DFT results

Within r²SCAN, an Ag substitutional on Cd in rhombohedral NiCdF₆ (No. 148) (substituted fraction x = 1/4) is found to have a computed widest DOS gap near the Fermi level E_F of 0.619 eV and a computed E_LUMO − E_HOMO of 0.000 eV.

Within HSE06, a Ge substitutional on Ga in tetragonal ZnGa₂SiAs₄ (No. 121) (substituted fraction x = 1/10) is found to have a computed widest DOS gap near the Fermi level E_F of 1.324 eV and a computed E_LUMO − E_HOMO of 0.000 eV.

A Se substitutional on Sb (next to 4 Al) in rhombohedral ordered In₀.₂₅Al₀.₇₅P₀.₅Sb₀.₅ (No. 160) (substituted fraction x = 1/8) was studied in r2SCAN+D3(BJ), where its computed widest DOS gap near the Fermi level E_F equals 0.907 eV and its computed E_LUMO − E_HOMO equals 0.000 eV.

glaserite-type K₃ErV₂O₈ (No. 164) was studied in HSE06 (remark: doubtful), where its computed widest DOS gap near the Fermi level E_F equals 5.067 eV.

Within HSE06, a Rb substitutional on Ba (site 1 of 2) in orthorhombic Ba₄GaTaO₈ (No. 65) (12.5% Rb doping) is found to have a computed widest DOS gap near the Fermi level E_F of 3.484 eV, a computed E_LUMO − E_HOMO of 1.419 eV, a total spin moment per cell of 1 μ_B and a largest atomic spin magnetic moment of 0.832 μ_B.

orthorhombic Rb₂Mg₃GeP₄ (No. 21) was studied in HSE06, where its computed widest DOS gap near the Fermi level E_F equals 1.665 eV and its computed E_LUMO − E_HOMO equals 1.665 eV.

A Ge substitutional on Al (site 2 of 2) in monoclinic Ga₃Al₄N₇ (No. 12) (substituted fraction x = 1/16) was studied in HSE06, where its computed widest DOS gap near the Fermi level E_F equals 2.869 eV and its computed E_LUMO − E_HOMO equals 0.000 eV.

Within r2SCAN+rVV10+SOC, a neutral Au antisite on the S site in monoclinic AuCoS₂ (No. 13) (supercell of 32 atoms) is found to have a computed widest DOS gap near the Fermi level E_F of 0.411 eV and a computed E_LUMO − E_HOMO of 0.000 eV.

A Se substitutional on Cl in tetragonal EuFCl (No. 129) (substituted fraction x = 1/8) was studied in HSE06, where its computed widest DOS gap near the Fermi level E_F equals 2.675 eV, its computed E_LUMO − E_HOMO equals 0.022 eV, its total spin moment per cell equals 55 μ_B and its largest atomic spin magnetic moment equals 6.802 μ_B.

Within DD-PBE0, baryte-type cesium permanganate is found to have a computed widest DOS gap near the Fermi level E_F of 5.734 eV and a computed E_LUMO − E_HOMO of 5.734 eV.

A neutral Li interstitial defect in cubic Ca₆PtO₈ (No. 225) (supercell of 30 atoms) was studied in HSE06 (remark: doubtful), where its computed widest DOS gap near the Fermi level E_F equals 1.973 eV.

A Te substitutional on S (site 4 of 4) in monoclinic bismuth disulfide (BiS₂) (No. 12) (substituted fraction x = 1/24) was studied in HISS, where its computed widest DOS gap near the Fermi level E_F equals 1.874 eV and its computed E_LUMO − E_HOMO equals 1.874 eV. In experiments on undoped BiS2 (C2/m), the optical gap is 1.1 eV (at an unstated temperature, by UV-Vis-NIR spectroscopy).

S substituting for O (site 2 of 3) in HfTi3O8 (Immm) (1 in 32) was studied in HSE06, where its computed widest DOS gap near the Fermi level E_F equals 2.569 eV and its computed E_LUMO − E_HOMO equals 2.569 eV.

Within HSE06, Ga5Al3As6Sb2 (Pm) is found to have a computed widest DOS gap near the Fermi level E_F of 1.265 eV and a computed E_LUMO − E_HOMO of 1.265 eV.

Within optB88-vdW, trigonal ordered Mg₀.₂₅Cd₀.₂₅Zn₀.₅Se (No. 156) is found to have a computed widest DOS gap near the Fermi level E_F of 0.958 eV and a computed E_LUMO − E_HOMO of 0.958 eV.

Within HSE06, orthorhombic CsGdCdSe₃ (No. 63) is found to have a computed widest DOS gap near the Fermi level E_F of 2.969 eV, a computed E_LUMO − E_HOMO of 2.969 eV and a largest atomic spin magnetic moment of 7.036 μ_B. In the lab, CsGdCdSe3 (Cmcm) shows a band gap of 2.54 eV (single crystal, (001) face).

Within HSE06, tetragonal CuBS₂ (No. 122) is found to have a computed widest DOS gap near the Fermi level E_F of 2.751 eV and a computed E_LUMO − E_HOMO of 2.751 eV. As measured, it has an optical gap of 3.61 eV (at an unstated temperature, by diffuse reflectance, on a powder).

A Hg substitutional on Tl in rhombohedral RbTlI₂ (No. 160) (substituted fraction x = 1/7) was studied in PBEsol, where its computed widest DOS gap near the Fermi level E_F equals 1.633 eV and its computed E_LUMO − E_HOMO equals 0.152 eV.

Within HSE12s, a Li substitutional on Zr in reidite (zirconium orthosilicate) (No. 88) (substituted fraction x = 1/8) is found to have a computed widest DOS gap near the Fermi level E_F of 4.883 eV, a computed E_LUMO − E_HOMO of 0.189 eV, a total spin moment per cell of 3 μ_B and a largest atomic spin magnetic moment of 0.475 μ_B. In the lab, undoped ZrSiO4 (amorphous) shows a band gap of 6.0 eV.

Within HSE06, Ga3AlP2As2 (P-4m2) is found to have a computed widest DOS gap near the Fermi level E_F of 2.041 eV and a computed E_LUMO − E_HOMO of 2.041 eV.

S substituting for P (next to 3 Al and 1 In) in InAl3P3As (Amm2) (1 in 12) was studied in HSE06, where its computed widest DOS gap near the Fermi level E_F equals 1.556 eV and its computed E_LUMO − E_HOMO equals 0.000 eV.

Within mBJ, Bi substituting for S (next to 1 Ge) in Sr2ZnGe2OS6 (P-421m) (1 in 12) is found to have a computed widest DOS gap near the Fermi level E_F of 1.105 eV and a computed E_LUMO − E_HOMO of 1.105 eV. In the lab, undoped Sr2ZnGe2OS6 (tetragonal, P-421m) shows a band gap of 3.0 eV.

A Se substitutional on Cu in copper(II) molybdate-III (substituted fraction x = 1/4) was studied in HSE06 (remark: not the ground state; doubtful), where its computed widest DOS gap near the Fermi level E_F equals 0.781 eV.

A Hf substitutional on Mg in magnesium metasilicate post-perovskite (No. 63) (substituted fraction x = 1/12) was studied in B1WC, where its computed widest DOS gap near the Fermi level E_F equals 5.232 eV and its computed E_LUMO − E_HOMO equals 1.415 eV. In experiments on undoped MgSiO3 (enstatite, Pbca), the band gap is 8.8 eV (300 K, normal-incidence specular reflectance).

hexagonal GeSb4Te7 (P-3m1) was studied in r2SCANh, where its computed widest DOS gap near the Fermi level E_F equals 0.571 eV and its computed E_LUMO − E_HOMO equals 0.571 eV. Experiment gives GeSb4Te7 (amorphous) an optical gap of 0.5 eV (film, optical transmission).

Within HISS, a neutral Se antisite on the Pd site in a sheet of Pd₂Se₃ (supercell of 20 atoms) is found to have a computed widest DOS gap near the Fermi level E_F of 1.334 eV and a computed E_LUMO − E_HOMO of 1.334 eV.

Within r²SCAN, a neutral Cu interstitial defect in cubic perovskite MgTlF₃ (supercell of 40 atoms) is found to have a computed widest DOS gap near the Fermi level E_F of 1.509 eV and a computed E_LUMO − E_HOMO of 0.000 eV.

Within SCAN+rVV10, triclinic Fe₃Nb₃SO₁₁ (No. 1) (well-separated dopants) (remark: not the ground state) is found to have a computed widest DOS gap near the Fermi level E_F of 0.573 eV and a computed E_LUMO − E_HOMO of 0.212 eV.

Within WC, chalcopyrite copper gallium disulfide (No. 122) is found to have a computed widest DOS gap near the Fermi level E_F of 0.729 eV and a computed E_LUMO − E_HOMO of 0.729 eV. Experimentally, it has a band gap of 2.43 eV.

An I substitutional on Te (site 3 of 6) in monoclinic ordered Cd₀.₂₅Zn₀.₇₅S₀.₂₅Te₀.₇₅ (No. 6) (substituted fraction x = 1/12) was studied in LDA, where its computed widest DOS gap near the Fermi level E_F equals 0.822 eV and its computed E_LUMO − E_HOMO equals 0.000 eV.

Sb substituting for Te in Ba2OTe (P4/nmm) (12.5% Sb) was studied in PBEsol, where its computed widest DOS gap near the Fermi level E_F equals 1.201 eV and its computed E_LUMO − E_HOMO equals 0.000 eV. As measured, Ba2OTe (P4/nmm) has an optical gap of 2.93 eV (for light polarised perpendicular to c, at an unstated temperature, by optical absorption, on a thin flake of a single crystal).

monoclinic ordered Hf₀.₅Zr₀.₅SnO₄ (No. 6) was studied in r²SCAN, where its computed widest DOS gap near the Fermi level E_F equals 3.584 eV and its computed E_LUMO − E_HOMO equals 3.584 eV.